DFT results

We ran PBEsol on the (001) facet of rocksalt CdO (9.4-Å-thick slab) and found that its surface energy is 0.68 J/m2. In the lab, CdO (Fm-3m) shows a mean surface energy of 0.5 J/m² (rough surface enthalpy from heat of dissolution of powder, heat of solution calorimetry).
When the (100) surface of TaWMo [Fmm2] (4.8 Å film) is calculated with PBEsol, the work function is 4.09 eV.
When the (110) surface of 3C-SiC [F-43m] (4.6 Å film, hydrogen-capped) is calculated with HSE06, the electron affinity is 2.16 eV.
When a neutral O vacancy (3-fold site) in Mn2V2O7 [C2/m] (33-atom cell, from the pure elements) is calculated with PBEsol, the formation energy is 4.50 eV.
We ran PBEsol on tetragonal Ba$_{2}$SrCaZr$_{4}$O$_{12}$ [I4/mmm, No. 139] (remark: doubtful: the cell and its end members may not have kept one structure) and found that its energy of mixing from BaSrZr2O6 and BaCaZr2O6 in the P4/mmm structure is 0.316 meV/atom.
We ran r²SCAN on sulvanite-type Cu$_{3}$TaS$_{4}$ and found that its formation energy is -0.74 eV/atom.
We ran LAK on neutral V$_{\mathrm{Ge}}$ (site 2 of 2) in tetragonal MgZnGe$_{2}$Sb$_{4}$ [I$\bar{4}$, No. 82] (32-atom cell, μ$_{i}$ = μ$_{i}$(pure element)) (remark: doubtful: it includes the strain energy of another functional's geometry) and found that its formation energy is 1.50 eV.
When MgAl7 [R-3m] is calculated with PBEsol, the volume is 16.9 Å³/atom.
When the (001) surface of Ta2HfSi6 [C222] (6.6 Å film) is calculated with MACE-MPA-0 (machine-learned potential), the surface energy is 1.95 J/m2.
We ran r²SCAN on the (010) facet of orthorhombic ordered CaSn$_{0.5}$Ge$_{0.5}$ [Amm2, No. 38] (9.3-Å-thick slab) and found that its density of states within about 0.2 eV of the Fermi level is 0.546 states/eV per atom.
We ran PET-OMAD-S (machine-learned potential) on W$_{\mathrm{Nb}}$ in C15 NbCr$_{2}$ (site fraction 1/8) and found that its substitution energy is 0.17 eV.
We ran SevenNet-0 (machine-learned potential) on Hg$_{\mathrm{Al}}$ in zincblende AlP [F$\bar{4}$3m, No. 216] (site fraction 1/27) and found that its substitution energy is 1.84 eV.
We ran r²SCAN on the (100) surface of HfSnO4 [P21/m] (11.3 Å film) and found that its surface energy is 1.53 J/m2.
When neutral Al$_{\mathrm{In}}$ in monoclinic InAl$_{2}$Sb$_{3}$ [Cm, No. 8] (supercell of 30 atoms) is calculated with HSE06@PBE, the calculated widest gap near the Fermi level is 1.543 eV and the calculated gap between filled and empty levels is 1.543 eV.
When the (100) facet of orthorhombic ZrNiGe$_{2}$ [Pmn2$_{1}$, No. 31] (3.9-Å-thick slab) is calculated with vdW-DF-cx, the work function is 4.29 eV.
We ran PBEsol on the (110) facet of orthorhombic ordered Ta$_{0.5}$Nb$_{0.5}$P [Pmm2, No. 25] (3.5-Å-thick slab) and found that its work function is 4.34 eV.
We ran PBE on rhombohedral Mg$_{2}$Sn$_{2}$As$_{3}$ [R3m, No. 160] and found that its volume is 24.0 Å³/atom.
When Ru$_{\mathrm{Co}}$ (site 6 of 10) in monoclinic FeCo$_{5}$ [Cm, No. 8] (3.33% Ru doping) is calculated with PBEsol, the lattice constant a is 12.81 Å, the lattice constant b is 2.466 Å, the lattice constant c is 9.088 Å and the mean distance from the doped site to its 12 nearest neighbours is 2.477 Å.
When the (010) facet of orthorhombic Ge$_{2}$N$_{2}$O [Cmc2$_{1}$, No. 36] (11.7-Å-thick slab) is calculated with HSE06@PBE, the calculated smallest direct gap is 2.985 eV.
We ran HSE06 on Se substituting for I (site 1 of 2) in 4H-CdI2 [P63mc] (1 in 16) and found that its calculated widest gap near the Fermi level is 2.594 eV, its calculated gap between filled and empty levels is 0.000 eV and its largest spin moment on one atom is 0.335 μB. Experiment gives undoped CdI2 (P63mc) a band gap of 3.47 eV (an indirect gap, at an unstated temperature, from the absorption edge).
We ran PBE on a neutral As-on-Te antisite in LaAsTe [Pnma] (24-atom cell) and found that its calculated gap between filled and empty levels is 0.000 eV.
We ran r²SCAN on hexagonal LaPt$_{5}$ [P6/mmm, No. 191] and found that its density of states within about 0.4 eV of the Fermi level is 0.656 states/eV per atom.
We ran LDA on the (010) surface of TiCoSi [Pnma] (3.7 Å film) (remark: doubtful: it includes the strain energy of another functional's geometry) and found that its surface energy is 2.74 J/m2.
When neutral O$_{\mathrm{i}}$ in orthorhombic ordered Hf$_{0.75}$Zr$_{0.25}$O$_{2}$ [Pmm2, No. 25] (24-atom cell, μ$_{i}$ = μ$_{i}$(pure element)) is calculated with LAK (remark: doubtful: it includes the strain energy of another functional's geometry), the formation energy is 2.58 eV.
We ran PBE on orthorhombic MgSnGeO$_{5}$ [Amm2, No. 38] and found that its formation energy is -1.83 eV/atom.
When a neutral O interstitial in Pb2F2ClBr [P4mm] (24-atom cell, from the pure elements) is calculated with PBEsol, the formation energy is 1.04 eV.
We ran PBE on tetragonal MnFe$_{6}$Co [P4/mmm, No. 123] and found that its lattice constant a is 5.674 Å and its lattice constant c is 2.827 Å.
We ran PBE+D3(BJ) on Ge3Si3N8 [R3] (remark: doubtful: it includes the strain energy of another functional's geometry) and found that its formation energy is -0.53 eV/atom.
When a two-dimensional crystal of beta-GaSe (2 layers thick) is calculated with LDA, the calculated band gap is 1.38 eV. When GaSe (P63/mmc) is measured, the band gap is 3.0 eV (film, doped, 2 layers, 77 K, scanning tunnelling spectroscopy).
We ran HSE06@PBE on the (100) facet of orthorhombic B$_{3}$N$_{2}$P [Imm2, No. 44] (4.1-Å-thick slab) and found that its calculated band gap is 0.81 eV.
We ran r²SCAN on neutral V$_{\mathrm{Sc}}$ in trigonal ordered Sc$_{0.5}$Ga$_{0.5}$N [P3m1, No. 156] (supercell of 36 atoms) and found that its net spin moment of the cell is 3.001 μB and its largest spin moment on one atom is 0.562 μB.
We ran PBE on the (110) facet of half-Heusler TiPtGe (10.6-Å-thick slab) and found that its ionization energy is 4.28 eV.